Compound, Space group, Theory, Calculated band gap [eV], experiment
monoclinic PaPdPbSe₃, "P2₁/m, No. 11", r2SCAN+rVV10, 0.4, -
Mn5SnO8, C2, DFT-HSE06, 1.2, -
monoclinic BiAg₅Se₄, "C2/m, No. 12", DFT-r2SCAN, 0.1, -
orthorhombic GaCu₁₄Mg, "Amm2, No. 38", DFT-r2SCAN, 0.0, -
C10H6Cl2N2O2, P21/c, r2SCAN+rVV10, 2.8, -
Rb2LiPbCl5, Cmc21, r2SCAN+rVV10, 3.9, -
monoclinic Sn₂Ba₂Sb₂P, "C2/m, No. 12", r2SCAN+rVV10, 0.0, -
cubic MoV₄Zr, "F4̄3m, No. 216", DFT-r2SCAN, 0.0, -
monoclinic PuCeLi₂Se₄, "P2/m, No. 10", DFT-HSE06, 2.1, -
A15 triniobium aluminide, -, DFT-r2SCAN, 0.0, "band gap 0 eV (a metal, no gap)"
monoclinic RuHg₂F₆, "C2/m, No. 12", DFT-HSE06, 0.0, -
rhombohedral Cu₃K₃P₂, "R3̄m, No. 166", DFT-HSE06, 2.1, -